HfMoN (space group P3m1); SCAN+rVV10; electronic density of states near the Fermi level (within about 0.4 eV) 0.348 states/eV per atom
monoclinic MoReS4 (space group Pc), ultrathin sheet, 1 layer; DFT (r2SCAN); electronic density of states near the Fermi level (within about 0.2 eV) 0.567 states/eV per atom
CaCu3O4 (space group Cmmm); r2SCAN+rVV10; largest local spin magnetic moment μ_spin 0.573 μB
orthorhombic Mg2Y3Au3In (space group Amm2), (010) slab, 6.5 Å film; hybrid DFT (HSE06) (remark: doubtful: it includes the strain energy of another functional's geometry); surface formation energy 1.39 J/m²
Ta6Nb, (100)-oriented slab, about 10 Å thick ({210} on the underlying cubic axes), with V for the outermost Ta; hybrid DFT (HSE06); electronic density of states near the Fermi level (within about 0.2 eV) 0.921 states/eV per atom
eta-AuSn4 (space group Ccce); vdW-DF; cell volume per atom 28.6 A^3/atom [expt.: AuSn4 (Aea2): volume = 24.84 Å³/atom (diffraction)]
cubic Mn2CoZn (space group F-43m); DFT (r2SCAN); magnetization M 1.83 μB/atom
hexagonal Pt3Pd (space group P6_3/mmc); PBEsol+DMFT; largest screened d-shell local moment in the paramagnetic phase 0.105 μB; maximum instantaneous local moment of a d shell 0.785 μB; quasiparticle mass enhancement 1.045
NiCu5 (space group Amm2), (010) surface, 3.8 Å film; hybrid DFT (HSE06); calculated bandgap energy 0.00 eV
Cu4In (space group C2/c), Sn substituting for In, 1 in 6; DFT (LDA); electronic density of states near the Fermi level (within about 0.4 eV) 0.291 states/eV per atom
tetragonal Y2AuAg3 (space group P4mm), (110) slab, 7.8 Å film; DFT (r2SCAN); workfunction 3.60 eV
tetragonal V3Rh2 (space group I4/mmm); WC (remark: doubtful: it includes the strain energy of another functional's geometry); heat of formation -0.27 eV per atom
orthorhombic PdGeS3 (space group Cmc2_1), ultrathin sheet, 1 layer; DFT (LDA); valence band maximum below the vacuum level 5.74 eV
tetragonal TaAl6 (space group I4/mmm), (101) slab, 8.4 Å film; DFT (LDA) (remark: doubtful: it includes the strain energy of another functional's geometry); surface formation energy 1.54 J/m²
RuIrCo3, (010)-oriented slab, about 7 Å thick (on the ordered crystal's own axes), with Rh for the outermost Co; DFT (LDA); electronic density of states near the Fermi level (within about 0.2 eV) 1.646 states/eV per atom; near-EF spin polarization 2.64 %; largest local spin magnetic moment μ_spin 0.651 μB
MnFe6CoB4 (space group Cmm2), neutral B vacancy (next to 2 B and 8 Fe), 36-atom cell, from the pure elements; DFT (PBEsol); defect formation enthalpy ΔHf 1.97 eV
orthorhombic CuSnAsS4 (space group Imma), neutral Cu_Sn, 28-atom cell; DFT (r2SCAN) (remark: doubtful: the moment doesn't fit the electron count, so bands are partly filled on this k-mesh); total magnetic moment per cell 1.638 μB; largest local spin magnetic moment μ_spin 0.414 μB
tetragonal Cr4Al (space group I4/m), (110) slab, 9.0 Å film; DFT (r2SCAN) (remark: doubtful: it includes the strain energy of another functional's geometry); surface formation energy 3.71 J/m²
trigonal Ru2Ni5Ge2Si2 (space group P3m1), Cu_Ni (next to 1 Ge, 3 Ni, 6 Ru and 4 Si), 1 in 15; DFT (PBEsol) (remark: doubtful); substitution energy 0.70 eV
orthorhombic PbSnTe2 (space group Amm2), Al_Sn, 1 in 6; rev-vdW-DF2; calculated maximum bandgap in the neighbourhood of the Fermi energy 0.302 eV; calculated energy gap between occupied and unoccupied states 0.000 eV
tetragonal Sr2YCu3O6 (space group P4/mmm); MACE-MPA-0 (machine-learned potential); minimum optical phonon frequency ω_min at the Γ point (imaginary modes negative) 49.29 cm^-1
orthorhombic AgCu2Al (space group Pmmn); GAM; electronic density of states near the Fermi level (within about 0.2 eV) 0.326 states/eV per atom
monoclinic double perovskite Sr2InNbO6, Zr_Nb, 1 in 4; hybrid DFT (HSE06); calculated maximum bandgap in the neighbourhood of the Fermi energy 4.932 eV; calculated energy gap between occupied and unoccupied states 0.000 eV; total magnetic moment per cell 1 μB; largest local spin magnetic moment μ_spin 0.135 μB
orthorhombic Ir2Ni (space group Immm), (001) slab, 11.7 Å film; EV93; electronic density of states near the Fermi level (within about 0.2 eV) 1.518 states/eV per atom
zinc-blende GaP (space group F-43m), Re substituting for Ga, 1 in 16; SevenNet-0 (machine-learned potential); substitution energy 1.82 eV
monoclinic LaTiO3 (space group C2/m); PBEsol+DMFT; largest screened d-shell local moment in the paramagnetic phase 0.144 μB; maximum instantaneous local moment of a d shell 1.286 μB; quasiparticle mass enhancement 1.283
tetragonal Sr2Mg5In3 (space group P-4m2), neutral Sr_i, 30-atom cell; MVS; electronic density of states near the Fermi level (within about 0.4 eV) 0.345 states/eV per atom
tetragonal PdO (space group P42/mmc); DFT (r2SCAN); lattice parameter a 3.056 Å; cell parameter along the c axis 5.373 Å [expt.: a = 3.046, c = 5.339 Å]
tetragonal NbMo4Pt2Cu (space group P-4m2), neutral Nb_Pt, 32-atom cell; hybrid DFT (HSE06); electronic density of states near the Fermi level (within about 0.4 eV) 0.570 states/eV per atom
Zr5RuCo4 (space group P4/mmm); DFT (PBEsol); electronic density of states near the Fermi level (within about 0.2 eV) 0.998 states/eV per atom; polycrystalline shear modulus in the Voigt-Reuss-Hill approximation 48.49 GPa; Hill-averaged Young's modulus 131.2 GPa; c11 230.9 GPa; c12 98.15 GPa; c13 117.2 GPa
tetragonal Ga2AlNP2 (space group I-4m2); PET-OMat-S (machine-learned potential); c44 70.87 GPa; polycrystalline Poisson's ratio ν (Hill average) 0.249; empirically predicted hardness HV 8.662 GPa; speed of sound (longitudinal, polycrystalline) 6.691 km s⁻¹; polycrystalline transverse sound velocity 3.867 km s⁻¹; ΘD (elastic) 492.4 K
orthorhombic Mg2ZnSSe2 (space group Cmc2_1); hybrid DFT (HSE06); lattice parameter a 12.36 Å; lattice constant b 7.085 Å; cell parameter along the c axis 6.588 Å